Calculated properties

| compound | symmetry | case | measured | functional | remark | result |
|---|---|---|---|---|---|---|
| MoWCo8Pt2 | Pmn21, No. 31 | 2/2 superlattice | - | GGA-PBEsol | - | magnetization M 0.45 μB per atom |
| FeCo2Si | Fm-3m, No. 225 | - | - | GGA-PBEsol | - | calculated bandgap energy 0.00 eV |
| ZrSeHI | - | nanosheet, parallel bilayer, Se-on-H stacking | - | HLE17 | doubtful | ionization potential (IP) 4.46 eV |
| Hg2BiSbAs2 | Pm, No. 6 | 1/1 superlattice | - | GGA-PBEsol | - | density of states within about 0.4 eV of the Fermi energy 0.317 states/eV per atom |
| scandium sesquiselenide | - | nanosheet, bilayer, parallel stacking, Se above subsurface Se | - | r2SCAN+D3(BJ) | - | ionization potential (IP) 6.65 eV |
| boron monoselenide | - | nanosheet, parallel bilayer, Se-on-B stacking | - | HSE06+D3 | - | calculated bandgap energy 3.29 eV |
| CdSiN2 | I-42d, No. 122 | - | - | DFT-LDA | - | CBM effective mass 0.33 m₀ |
| zinc-blende ZnSe | F-43m | - | electron mass = 0.13 m_e | HSE06 hybrid DFT | - | CBM effective mass 0.13 m₀ |